With PBEsol, we obtain for Sr5Ag (P4/mmm) (-2% biaxial strain in the (100) plane) a V/N of 41.9 Å^3/atom.
With PBEsol, we obtain for MoCo2Pt (I4/mmm) (at 10 GPa) a lattice parameter a of 4.188 Å, a c-axis length of 5.546 Å, a density ρ of 13.96 g/cc, a mean distance to the closest neighbouring atom of 2.512 Å, a minimum first-shell distance around Mo of 2.512 Å and a longest Mo–neighbour distance in the first coordination sphere of 2.961 Å.
With HSE06+D3, we obtain for C3H9ClSi (P2_1/m) (at 2 GPa) a lattice parameter a of 5.906 Å, a b-axis length of 7.225 Å, a c-axis length of 6.244 Å, a density ρ of 1.355 g/cc, a mean distance to the closest neighbouring atom of 1.214 Å and a minimum first-shell distance around H of 1.088 Å. Experimentally, C3H9ClSi (P21/m) has a = 6.292, b = 7.735, c = 6.745 Å (single crystal, 157 K, single-crystal X-ray diffraction, on the paper's own axes).
Calculations on Zn2EuSb2 (P-3m1) with r²SCAN yield an average DOS within approximately ±0.2 eV of the Fermi level of 0.526 states/eV per atom, a spin polarization near E_F of 93.86 % and a maximum atom-resolved spin moment of 6.553 Bohr magnetons.
Calculations on YAuOS (Cmme) with r²SCAN yield a CBM effective mass of 1.49 m₀.
Calculations on Rb2KAu3Bi2 (R-3m) with HSE06 yield a CBM effective mass of 0.38 m₀.
Calculations on Sc4RuNi2Zn (R-3m) with HSEsol yield an average DOS within approximately ±0.2 eV of the Fermi level of 0.447 states/eV per atom.
With r²SCAN, we obtain for In5AuSb6 (C222) (on the lattice of In5GaSb6) a mean distance to the closest neighbouring atom of 2.770 Å and an average Au-site bond length (4 nearest neighbors) of 2.679 Å.